According to PET-OMat-S (machine-learned potential), Ni6MnO8 (R-3m) (+1% biaxial strain in the (0001) plane) has a volume of 10 Å³/atom. When unstrained Ni6MnO8 (Fm-3m) is measured, the volume is 9.60 Å³/atom (diffraction).
At the RPBE level, In3Sb2As (P3m1) shows a volume of 36 Å³/atom.
At the DFT-r2SCAN level, marcasite-type RuAs2 (Pnnm) (+1.5% uniaxial strain along [010]) shows a volume of 17 Å³/atom. Experiment gives unstrained RuAs2 (Pnnm) a volume of 16.61 Å³/atom (diffraction).
At the DFT-PBEsol level, ordered CsPbBr1.5Cl1.5 (R-3m) (-1% biaxial strain in the (0001) plane) shows a volume of 38 Å³/atom.
At the DFT-PBE level, MnP-type IrSi (Pnma) shows a volume of 14 Å³/atom. In experiments on IrSi (Pnma), the volume is 13.99 Å³/atom (diffraction).
According to PET-OMat-S (machine-learned potential), ordered Sr0.5Ca0.5MgH4 (P-3m1) has a volume of 17 Å³/atom.
At the DFT-PBEsol level, Ga3B2NP4 (R3m) shows a volume of 15 Å³/atom.
At the WC level, wurtzite BP (P63mc) shows a volume of 12 Å³/atom. Experimentally, BP (F-43m) has a volume of 11.77 Å³/atom (diffraction).
According to PET-OMat-S (machine-learned potential), Ga4Al4N7As (Pm) (+1.6% uniaxial strain along [100]) has a volume of 13 Å³/atom.
At the MACE-MPA-0 (machine-learned potential) level, ordered Cd0.8Zn0.2Te (Cm) shows a volume of 35 Å³/atom.
According to DFT-PBEsol, ScInN2 (Pmm2) (+0.75% biaxial strain in the (001) plane) has a volume of 12 Å³/atom.
According to PBE+D3, elpasolite dipotassium sodium hexafluoroaluminate (-0.75% biaxial strain in the (111) plane) has a volume of 14 Å³/atom. When unstrained K2NaAlF6 (Fm-3m) is measured, the volume is 13.36 Å³/atom (diffraction).